Calculated properties

Crystal & Symmetry & Method & Result & observed \\
\hline
BiBrCdO$_{2}$ & I4mm & HSE & theoretical electronic band gap 2.6 eV & BiBrCdO2 (alloy, I4/mmm): band gap = 2.76 eV (nanostructure, diffuse reflectance) \\
NaOH·3H2O & P21 & r2SCAN+rVV10 & net magnetic moment μ 0.0 μ_B/atom & - \\
VWZr & P3m1 & GGA-PBE & net magnetic moment μ 0.0 μ_B/atom & - \\
B$_{2}$BiO$_{6}$Sb & P2$_{1}$ & HSE & theoretical minimum vertical gap between the valence and conduction bands 5.31 eV; theoretical fundamental gap including spin–orbit effects 4.79 eV; D$_{calc}$ 2.97 g/cc; energy above the convex hull of competing phases 41 meV per atom & - \\
Na$_{4}$O$_{4}$Sn & P$\bar{4}$3m & HSE & theoretical electronic band gap 3.5 eV & - \\
BN$_{3}$OSi$_{2}$ & P$\bar{6}$2c & r²SCAN & theoretical electronic band gap 5.2 eV & - \\
CsLaTe$_{3}$Zn & Cmcm & r²SCAN & V/N 40 Å^3/atom & volume = 37.97 Å³/atom (153 K, diffraction) \\
Cl$_{2}$TeZn$_{2}$ & I$\bar{4}$m2 & r2SCAN+D4 & net magnetic moment μ 0.0 μ_B/atom & - \\